We ran PBEsol+D3(BJ) on CsCl-type neptunium monotelluride and found that its bulk modulus B is 90 GPa. In experiments on NpTe (Fm-3m), the bulk modulus is 62 GPa.